First-principles data

Q: What does revPBE+D3(BJ) give for a sheet of SnZnSe2 (space group R3m) (1 layer) (remark: doubtful)?
A: The conduction band minimum below the vacuum level is 3.82 eV.

Task: estimate the MACE-MPA-0 (machine-learned potential) result for the (110) surface of chalcopyrite ZnSnAs2 (space group I-42d) (10.3 Å film).
Answer: surface formation energy 0.52 J m-2

Q: What does PBEsol give for the (110) facet of zinc blende gallium bismide (11.2 Å thin film) (remark: doubtful)?
A: The DOS within ~0.2 eV of EF is 0.054 states/eV per atom.

Q: What does r2SCAN+rVV10 give for the (11-20) facet of rhombohedral ordered CdS0.5Se0.5 (space group R3m, No. 160) (8.6 Å thin film)?
A: The calculated direct gap Eg,dir is 1.865 eV.

Task: estimate the EAM (force field) result for monoclinic Pt3Au2Cu (space group C2/m, No. 12) (remark: without LO-TO splitting).
Answer: highest phonon wavenumber at q = 0 (without LO–TO splitting) 194 cm^-1

Q: What does PBE give for Al4N3F3 (space group C2)?
A: The calculated energy band gap is 2.87 eV.

Q: What does MS2 give for a neutral gold self-interstitial (Au_i) in cuprite-type aurous oxide (24-atom supercell, Au-rich conditions) (remark: doubtful: it includes the strain energy of another functional's geometry)?
A: The formation energy E_f is 0.42 eV.

Q: What does PBE+D3(BJ) give for monoclinic TiSnS3Se (space group Pm, No. 6)?
A: The a-axis length is 5.655 Å, the b lattice parameter is 3.542 Å, the c is 6.362 Å, the volumetric mass density is 4.454 g cm⁻³, the average nearest-neighbor distance is 2.491 Å and the β angle of the conventional unit cell is 91.04 deg.

Q: What does PET-MAD-S 1.6 (machine-learned potential) give for cubic CsHgCl3?
A: The V/N is 30.2 Å3/atom.
Experimentally, it has a volume of 32.20 Å³/atom (diffraction).

Task: estimate the PBE result for the (10-10) surface of VMoN2 (space group P-3m1) (4.9 Å film).
Answer: electron work function 4.56 eV

Task: estimate the RPBE result for a magnesium dopant on a cobalt site (Mg_Co) in tetragonal NiCo2S4 (nickel cobalt sulphide) (space group I41/amd, No. 141) (1 of 8 replaced) (remark: doubtful: it includes the strain energy of another functional's geometry).
Answer: substitution energy E_sub -0.11 eV

Task: estimate the PET-OMat-S (machine-learned potential) result for tetragonal Li6VBr4Cl4 (space group I4/mmm, No. 139).
Answer: bulk elastic modulus 24 GPa

Task: estimate the SevenNet-l3i5 (machine-learned potential) result for a two-dimensional (2D) nanosheet of ordered Sn0.5Ge1.5PbSe3.
Answer: ΔEf -0.31 eV per atom

Task: estimate the r2SCAN result for an antimony dopant on an arsenic site (Sb_As) in CeMg2Si2-type BaPd2As2 (25% Sb-doped).
Answer: DOS within ~0.4 eV of EF 0.487 states/eV per atom

Task: estimate the GLLB-SC result for a sheet of BN (space group P-6m2) (2 layers).
Answer: electron effective mass m* 0.54 m₀

Q: What does HSE06 give for monoclinic La4N3HF2 (space group Pm, No. 6) (remark: doubtful: it includes the strain energy of another functional's geometry)?
A: The enthalpy of mixing ΔH_mix from the P2/m end members La4N3F3 and La4N3H3 is -1.312 meV atom⁻¹.